DFT results

Calculations on Th2GaSi3 (Imm2) with r2SCAN yield a volume of 21.0 Å³/atom.
With r2SCANh, we obtain for strontium oxide (P4/nmm, tetragonal) a volume of 16.6 Å³/atom. In experiments on SrO (Fm-3m), the volume is 17.19 Å³/atom (298 K, diffraction).
Calculations on Cr₂PoTe₂ (C2/c, monoclinic) with r2SCAN yield a volume of 26.6 Å³/atom.
Calculations on Zr2TiO6 (P-31m) with r2SCAN yield a volume of 11.7 Å³/atom.
Calculations on Sr₆Ge (P-3m1, trigonal) with r2SCAN yield a volume of 52.6 Å³/atom.
With r2SCAN+rVV10, we obtain for GeBN₂Cl (P3, trigonal) a volume of 18.5 Å³/atom.
Calculations on ScPt2Zn (Fm-3m) with r2SCAN yield a volume of 15.8 Å³/atom.
With r2SCAN+rVV10, we obtain for CaPbCdSnTe4 (Pmmm) a volume of 31.5 Å³/atom.
Calculations on ZnFeAuSe₃ (P4/nmm, tetragonal) with r2SCAN+rVV10 yield a volume of 22.8 Å³/atom.
Calculations on Mn₃Co₂Ge₅ (P2₁/m, monoclinic) with r2SCAN yield a volume of 16.0 Å³/atom.
With r2SCAN, we obtain for Fe6Pd (P4/nmm) a volume of 12.3 Å³/atom.
With r2SCAN, we obtain for Cr₃MnSi₄ (R3, rhombohedral) a volume of 12.1 Å³/atom.
With r2SCAN+rVV10, we obtain for FeGeS₂ (Pmn2₁, orthorhombic) a volume of 20.4 Å³/atom.
Calculations on potassium oxide (I4₁/amd, tetragonal) with r2SCAN yield a volume of 29.3 Å³/atom. In the lab, K2O (Fm-3m) shows a volume of 22.22 Å³/atom (diffraction).
Calculations on HoMnFeGeC (C2/m, monoclinic) with r2SCAN yield a volume of 14.3 Å³/atom.
With r2SCAN+rVV10, we obtain for In₂Ge₂Te₅ (Imm2, orthorhombic) a volume of 32.5 Å³/atom.
With r2SCAN, we obtain for La₂MnIrN₄ (P2₁/c, monoclinic) a volume of 14.4 Å³/atom.
Calculations on LiSiBO4 (I-4) with r2SCAN yield a volume of 9.4 Å³/atom. When LiSiBO4 (I-4) is measured, the volume is 9.29 Å³/atom (diffraction).
Calculations on Zn₄O₂NF (Cmcm, orthorhombic) with r2SCAN yield a volume of 13.1 Å³/atom.
Calculations on BaCuZnGe₂ (I-4m2, tetragonal) with r2SCAN+rVV10 yield a volume of 20.4 Å³/atom.
With r2SCAN, we obtain for beryllium phosphide (I4₁/acd, tetragonal) a volume of 13.2 Å³/atom.
Calculations on WO3 (P63) with r2SCAN+rVV10 yield a volume of 14.6 Å³/atom. In the lab, WO3 (P21/c) shows a volume of 13.22 Å³/atom (diffraction).
Calculations on Rh2RuO6 (P42/mnm) with r2SCAN yield a volume of 10.4 Å³/atom.
Calculations on calcium arsenide (Fddd, orthorhombic) (no spin) with r2SCAN+rVV10 yield a volume of 34.0 Å³/atom.